crystal	space group	case	method	remark	result	measured
AlGaBaTe4	-	film, in (100) orientation,, about 8 Å thick (on the ordered crystal's own axes), with S for the outermost Te	PBEsol+D3	-	ionisation energy 5.50 eV	-
PtSn2HfS8	P3m1	neutral Sn-site vacancy (V_Sn) (site 1 of 2), 36-atom cell, from the pure elements	rVV10	-	defect formation enthalpy ΔH_f 2.97 eV	-
Sn2Ir2Mg	-	film, in (10-10) orientation,, about 12 Å thick (on the ordered crystal's own axes), with Co for the outermost Ir	r²SCAN	-	N(E) within ~0.2 eV of E_F 0.471 states/eV per atom; DOS spin polarization near E_F -10.67 %; largest on-site spin moment 1.686 μB	-
Ga2Te5	I4/m	-	r²SCAN	-	cell parameter a 8.148 angstrom; lattice constant c 6.917 angstrom	a = 7.913, c = 6.848 Å (X-ray diffraction)
PtFe2	I4_1/amd	(001) facet, 11.3 Å film	PBEsol+DMFT	-	theoretical band gap 0.00 eV	-
Ga7Cu5Sc	C2	neutral interstitial C (C_i), 26-atom cell	HSE12	-	N(E) within ~0.4 eV of E_F 0.201 states/eV per atom	-
MgHf5Ir6	C2/m	Fe substituting for Ir (next to 6 Hf, 4 Ir and 2 Mg), 1 in 12	HSE	-	N(E) within ~0.4 eV of E_F 0.308 states/eV per atom	-
Ga2In3Te3Se2	I4/mmm	(100) facet, 4.2 Å film	HSE	-	E_vac − E_F 4.62 eV	-
Sr4Au2N	I4/mmm	-	GGA-PBEsol	-	elastic constant C33 69.60 GPa; elastic constant C44 12.81 GPa; Voigt-Reuss-Hill Poisson ratio ν_VRH 0.307; polycrystalline P-wave velocity 3.186 km/s; shear sound speed (polycrystalline) 1.682 km/s; θ_D from elastic constants 183.2 K	-
PbO2	-	film, in (010) orientation,, about 15 Å thick	GGA-PBEsol	-	theoretical direct band gap 0.267 eV	-
SiGe	C2	neutral Ge-site vacancy (V_Ge) (site 2 of 3), 30-atom cell, Ge-rich	r²SCAN	-	defect formation enthalpy ΔH_f 3.52 eV	-
Ni2Fe3Mn	C2/m	-	BLYP+SOC	doubtful	theoretical band gap 0.00 eV	-
PtSSe	C2/m	two-dimensional structure, 1 layer	LDA	doubtful: it includes the strain energy of another functional's geometry	enthalpy of formation -0.40 eV atom⁻¹	-
BaPt4In	F-43m	-	r²SCAN+SOC	doubtful	N(E) within ~0.4 eV of E_F 0.390 states/eV per atom	-
Mn2Cl2BrI	Cm	Cu on the Mn site (Cu_Mn) (next to 3 Br and 3 Cl), 1 in 8	PET-OMat-S (machine-learned potential)	doubtful: it includes the strain energy of another functional's geometry	energy of substitution 1.59 eV	-
NbLaSr2N4	Pmn2_1	neutral La self-interstitial (La_i), 32-atom cell	r²SCAN	-	largest host-atom relaxation distance 0.587 angstrom	-